Formula  Symmetry  System  Functional  Remark  Result  observed
TaTe4  C2/c  Lu substituting for Ta, 1 in 6  OFR2  doubtful: it includes the strain energy of another functional's geometry  substitutional energy -2.0 eV  -
BaRhPt2Ga4  No. 166  (10-10) face, 3.7 Å film  r2SCAN+SOC  -  WF 3.8 eV  -
CoPt3Cu5  No. 42  -  PBEsol+DMFT  -  largest persistent d-electron local moment in the paramagnet 1.705 Bohr magnetons; maximum equal-time d-shell moment 1.905 Bohr magnetons  -
B3P2Sb  No. 44  substitutional germanium on the boron site (next to 3 P and 1 Sb), 1 in 27  OFR2  doubtful: it includes the strain energy of another functional's geometry  substitutional energy 2.2 eV  -
Cd5InHg2Zn4S12  No. 156  middle pair  SevenNet-l3i5+D3(BJ) (machine-learned potential)  doubtful: the cells may differ in a second way, such as a distortion that only some of them made, so their differences needn't come from the stated change  pair association energy (negative favors association) 0.341 eV  -
LaNiSb2  No. 129  neutral antimony antisite on the nickel site, 32-atom cell  r2SCAN  -  density of states within about 0.4 eV of the Fermi energy 0.535 states/eV per atom  -
YTaN2O  Pmc21  (010) surface, 12.2 Å film  PBEsol  -  E_vac − E_CBM 3.1 eV  -
RuIrNi2Al4  R-3m  Cu substituting for Ir, 1 in 4  HSE06  -  substitutional energy 1.6 eV  -
trimanganese silicide  No. 225  substitutional copper on the manganese site (next to 8 Mn), 1 in 24  r2SCAN  doubtful  unit-cell edge length a 5.830 Å; change in average atomic volume 14.64 %  -
RhCu5  No. 155  (10-10) face, 3.8 Å film  r2SCAN  -  WF 4.6 eV  -
Zn4SiGeSe8  No. 82  -  PBEsol  -  harmonic mean of the directional hole effective masses 0.958 m_e; enthalpy of mixing ΔH_mix from the I-42d end members Zn2SiSe4 and Zn2GeSe4 0.898 meV/atom  -
Mo5WAl8  No. 38  -  PET-MAD-S 1.6 (machine-learned potential)  -  highest zone-center phonon frequency of the computed cell 351.9 cm⁻¹  -
Nb3Au2  -  (110)-oriented film, about 10 Å thick, with V for the outermost Nb  r2SCAN  -  theoretical bandgap energy 0.0 eV  -
Mg2Cd4Se3Te3  No. 8  -  AM05  -  theoretical largest spacing between adjacent energy levels near the Fermi level 0.650 eV; theoretical E_gap (HOMO-LUMO) 0.650 eV  -
ZrTiAg8  No. 12  -  r2SCAN  -  average distance between Zr and its 12 nearest neighbours 2.928 Å; average distance between Ti and its 12 nearest neighbours 2.915 Å  -
Cs2Hg3I8  No. 1  -  HSE12s  -  theoretical largest spacing between adjacent energy levels near the Fermi level 2.715 eV; theoretical E_gap (HOMO-LUMO) 2.715 eV  -
K2LaReN4  No. 82  -  PET-OMat-S (machine-learned potential)  doubtful: it relaxed to a cell whose proportions differ from the given one's by over 8%; without LO-TO splitting  top zone-centre optical mode 943 cm⁻¹  -
HgZnSSe  Pm  -  PET-MAD-S 1.6 (machine-learned potential)  -  E_f -0.6 eV atom⁻¹  -
Ni2Zn2Ge  No. 164  (10-10) face, 13.6 Å film  r2SCAN+rVV10  doubtful: it includes the strain energy of another functional's geometry  surface formation energy 2.0 J m⁻²  -
Rb2CrF5  P4/mmm  -  WC  -  highest spin moment of any atom 2.681 Bohr magnetons  -
Pt7Ag5  No. 10  -  HSE06  -  theoretical bandgap energy 0.0 eV  -
CaRu2BGe2  No. 123  neutral calcium antisite on the ruthenium site, 24-atom cell  r2SCAN  -  maximum host-atom displacement 0.364 Å  -
Y3Fe2B2N3  I4/mmm  (100) surface, 5.1 Å film  r2SCAN  -  theoretical bandgap energy 0.0 eV  -
SrAgBi  No. 216  -  r2SCAN+D3(BJ)  -  atomic volume 30 Å³ per atom  SrAgBi (P63/mmc): volume 29.10 Å³/atom (diffraction)
MgCd6Se3Te4  R3m  In substituting for Cd (site 5 of 6), 1 in 18  PBEsol  doubtful: the moment doesn't fit the electron count, so bands are partly filled on this k-mesh  net spin magnetic moment per cell 0.556 Bohr magnetons; highest spin moment of any atom 0.112 Bohr magnetons  -
Ba4Ag2N  -  (010)-oriented film, about 12 Å thick (on the ordered crystal's own axes), with Sr for the outermost Ba  PBEsol  -  density of states within about 0.2 eV of the Fermi energy 0.834 states/eV per atom  -
SrLa2P  No. 160  -  HISS  -  theoretical bandgap energy 0.0 eV  -
α-cadmium diphosphide  -  substitutional iridium on the cadmium site, 1 in 16  PET-OMat-S+D3(BJ) (machine-learned potential)  -  substitutional energy 0.4 eV  -
K2TeSe3  No. 14  substitutional antimony on the selenium site (site 3 of 3), 1 in 12  PBEsol  doubtful  substitutional energy 0.6 eV  -
Ta2W5MoN8  No. 1  neutral tungsten vacancy (site 2 of 5), 32-atom cell, from the pure elements  MACE-MPA-0 (machine-learned potential)  -  defect formation energy 0.1 eV  -
Ba2ZnAl2  No. 12  substitutional mercury on the zinc site, 1 in 7  LDA  doubtful: it includes the strain energy of another functional's geometry  substitutional energy -0.5 eV  -
MoMnIrSi  F-43m  (110) surface, 6.3 Å film  SevenNet-l3i5 (machine-learned potential)  -  surface formation energy 1.7 J m⁻²  -